With optB86b-vdW, we obtain for Pd₂Ge (palladium germanide) (No. 194) (at 6 GPa) a D(E) averaged from about 0.2 eV below to about 0.2 eV above E_F of 0.498 states/eV per atom. Calculations on La4Pd3O10 (I4/mmm) with GGA-PBE (remark: doubtful: it includes the strain energy of another functional's geometry) yield a ΔH_f of -1.93 eV atom⁻¹. With GGA-PBE, we obtain for AuPbO2 (P63/mmc) (-0.8% uniaxial strain along [0001]) a volume per atom of 19.0 Å³ per atom. Calculations on TaVSe₅ (tantalum vanadium selenide) (No. 107) (at 1.5 GPa) with TPSS yield a D(E) averaged from about 0.2 eV below to about 0.2 eV above E_F of 0.540 states/eV per atom, a degree of spin polarisation around E_F of 35.69 % and a largest local magnetic moment (spin contribution) of 0.873 μB. Calculations on GaAlAs2 (C2) with GFN1-xTB (tight binding) yield a configurational energy (C222 ordering taken as zero) of 4.709 meV/atom. With PET-MAD-S 1.6 (machine-learned potential), we obtain for CsSnF3 (Pm-3m) an aggregate compressional wave velocity V_P of 3.945 km s⁻¹, an aggregate shear-wave velocity V_S of 2.003 km s⁻¹ and a Debye temperature (elastic) of 241.7 K. Calculations on tetragonal ZrO₂ (-1% uniaxial strain along [110]) with GGA-PBEsol yield a low-frequency dielectric constant of 46.1. Experiment gives unstrained ZrO2 (tetragonal, P42/nmc) a static permittivity of 26 (ceramic, 298 K, at 100 kHz). Calculations on zinc-blende GaN (+1% biaxial strain in the (001) plane) with Stillinger-Weber (force field) yield a volume per atom of 11.6 Å³ per atom. Experimentally, unstrained GaN (P63mc) has a volume of 11.52 Å³/atom (diffraction). With PET-MAD-S 1.6 (machine-learned potential), we obtain for Mg₃SbH₃ (No. 221) a volume per atom of 20.6 Å³ per atom. With GFN1-xTB (tight binding), we obtain for V₄NbN₅ (vanadium niobium nitride) (No. 166) (remark: without LO-TO splitting) a highest-frequency Γ mode without LO–TO splitting of 462 cm⁻¹. With SevenNet-0 (machine-learned potential), we obtain for ScI₃O₉ (No. 173) a volume per atom of 16.6 Å³ per atom. In experiments on ScI3O9 (R-3), the volume is 14.67 Å³/atom (diffraction). With SevenNet-l3i5 (machine-learned potential), we obtain for Al3Ta3N8 (Pm) a bulk modulus K of 107 GPa. With DFT-LDA, we obtain for cubic BaCl2 (Fm-3m) (+1.5% uniaxial strain along [001]) a calculated electronic band gap of 5.26 eV. Calculations on the Fe-Pt-Pd compound Fe₂PtPd (No. 123) (spins alternating (100) planes) with GGA-PBE yield a D(E) averaged from about 0.4 eV below to about 0.4 eV above E_F of 1.422 states/eV per atom and a largest local magnetic moment (spin contribution) of 2.760 μB. With non-SCC DFTB (tight binding), we obtain for SiO₂ (No. 5) a volume per atom of 16.2 Å³ per atom. Experiment gives SiO2 (P3221) a volume of 12.54 Å³/atom (diffraction). Calculations on Rb₂MnOF₄ (No. 63) with r²SCAN yield a largest local magnetic moment (spin contribution) of 2.610 μB. With r²SCAN, we obtain for Sr₃Hf₃In₂C₂ (strontium hafnium indium carbide) (No. 115) a D(E) averaged from about 0.2 eV below to about 0.2 eV above E_F of 0.249 states/eV per atom. Calculations on the W-Ru compound WRu (No. 123) with PET-OMat-S (machine-learned potential) yield a volume per atom of 15.0 Å³ per atom. With GGA-PBE, we obtain for a 2D slab of Bi₂Sb₂SeTe₅ (remark: doubtful: it includes the strain energy of another functional's geometry) a ΔH_f of -0.18 eV atom⁻¹. Calculations on Si₂SnGe (No. 157) (-2% biaxial strain in the (0001) plane) with GFN1-xTB (tight binding) yield a volume per atom of 24.2 Å³ per atom. Calculations on Sn₃Si₅ (tin silicide) (No. 160) with r²SCAN yield a volume per atom of 25.3 Å³ per atom. Calculations on Sn₂HfZrO₆ (tin hafnium zirconium oxide) (No. 225) with r²SCAN yield a calculated electronic band gap of 2.11 eV. With vdW-DF, we obtain for TaNbAsP (No. 44) a mean magnitude of the group velocity on the Fermi surface of 3.302 10⁵ m/s. Calculations on Zn₃S₂Se (No. 8) with Stillinger-Weber (force field) yield a volume per atom of 20.9 Å³ per atom.